Computed values

FePdNi [Ama2] | EAM (force field) (remark: doubtful: it relaxed to a cell whose proportions differ from the given one's by over 8%) | Voigt–Reuss–Hill shear modulus 40.02 GPa | E_Hill 110.6 GPa | energy per atom referenced to the Amm2 structure -0.86 meV atom⁻¹ | polycrystalline Poisson's ratio ν (Hill average) 0.382 | longitudinal sound speed in the polycrystalline material 4.638 km s⁻¹ | speed of sound (shear waves, polycrystal) 2.027 km s⁻¹
zinc monoselenide (ZnSe) [R3m] | Stillinger-Weber (force field) | Voigt–Reuss–Hill shear modulus 27.06 GPa | E_Hill 70.96 GPa | stiffness matrix element C11 100.5 GPa | stiffness matrix element C12 45.31 GPa | stiffness matrix element C13 42.39 GPa | stiffness matrix element C33 103.2 GPa; vs measured: ZnSe (F-43m): shear modulus 29.1 GPa; ZnSe (zinc blende, F-43m): Young's modulus 67.3 GPa
Br2ClRb3 [P-3m1] | PBEsol | Voigt–Reuss–Hill shear modulus 7.37 GPa | E_Hill 18.94 GPa | stiffness matrix element C11 23.99 GPa | stiffness matrix element C12 8.22 GPa | stiffness matrix element C13 11.78 GPa
Mg4S7SeZn4 [P3m1] | MACE-MPA-0 (machine-learned potential) | Voigt–Reuss–Hill shear modulus 22.43 GPa | E_Hill 59.81 GPa | stiffness matrix element C11 93.53 GPa | stiffness matrix element C12 46.44 GPa | stiffness matrix element C13 37.87 GPa | stiffness matrix element C33 107.9 GPa
Nb2BiO6 [C2/m] | MACE-MPA-0 (machine-learned potential) | Voigt–Reuss–Hill shear modulus 35.77 GPa | E_Hill 95.05 GPa | polycrystalline Poisson's ratio ν (Hill average) 0.329 | longitudinal sound speed in the polycrystalline material 4.770 km s⁻¹ | speed of sound (shear waves, polycrystal) 2.409 km s⁻¹ | Debye temperature (elastic) 328.3 K
B4BaNb [P6/mmm], constrained to the CaNbB4 lattice | PET-OMat-S (machine-learned potential) | Voigt–Reuss–Hill shear modulus 165.7 GPa | E_Hill 407.2 GPa | stiffness matrix element C11 434.8 GPa | stiffness matrix element C12 118.7 GPa | stiffness matrix element C13 154.7 GPa | stiffness matrix element C33 548.2 GPa
Ca2NbO6Ru [C2/m] | MACE-MPA-0 (machine-learned potential) | Voigt–Reuss–Hill shear modulus 55.18 GPa | E_Hill 149.1 GPa | polycrystalline Poisson's ratio ν (Hill average) 0.351 | longitudinal sound speed in the polycrystalline material 6.939 km s⁻¹ | speed of sound (shear waves, polycrystal) 3.322 km s⁻¹ | Debye temperature (elastic) 481.9 K
B1 lithium hydride | r2SCAN | Voigt–Reuss–Hill shear modulus 42.75 GPa | E_Hill 91.40 GPa | stiffness matrix element C11 80.25 GPa | stiffness matrix element C12 12.90 GPa | stiffness matrix element C44 50.15 GPa; vs measured: shear modulus 35.6 GPa (powder, ultrasonic pulse-echo), Young's modulus 79.3 GPa (polycrystal, 298 K, 7Li isotope, Voigt average of single-crystal constants, ultrasound), C11 67.5 GPa (NaCl type, single crystal, 298 K, 7Li isotope, ultrasonic), C12 14.9 GPa (298 K, adiabatic, 7Li isotope), C44 45.9 GPa (single crystal, 298 K, 7Li isotope, adiabatic)
Rh3W [Pm-3m] | PET-MAD-S 1.6 (machine-learned potential) | Voigt–Reuss–Hill shear modulus 139.6 GPa | E_Hill 354.6 GPa | energy per atom referenced to the P63/mmc structure 51.16 meV atom⁻¹ | polycrystalline Poisson's ratio ν (Hill average) 0.270 | longitudinal sound speed in the polycrystalline material 5.531 km s⁻¹ | speed of sound (shear waves, polycrystal) 3.103 km s⁻¹
Mo6W [C2/m] | EAM (force field) | Voigt–Reuss–Hill shear modulus 129.2 GPa | E_Hill 335.4 GPa | polycrystalline Poisson's ratio ν (Hill average) 0.298 | longitudinal sound speed in the polycrystalline material 6.257 km s⁻¹ | speed of sound (shear waves, polycrystal) 3.355 km s⁻¹ | Debye temperature (elastic) 445.5 K
S4Se4TiW3 [P3m1] | GFN1-xTB (tight binding) | Voigt–Reuss–Hill shear modulus 27.74 GPa | E_Hill 71.42 GPa | stiffness matrix element C11 169.3 GPa | stiffness matrix element C12 32.46 GPa | stiffness matrix element C13 14.42 GPa | stiffness matrix element C33 80.20 GPa
HfS6Sn2 [P-31m] | rev-vdW-DF2 | Voigt–Reuss–Hill shear modulus 19.53 GPa | E_Hill 48.92 GPa | stiffness matrix element C11 112.3 GPa | stiffness matrix element C12 34.10 GPa | stiffness matrix element C13 11.37 GPa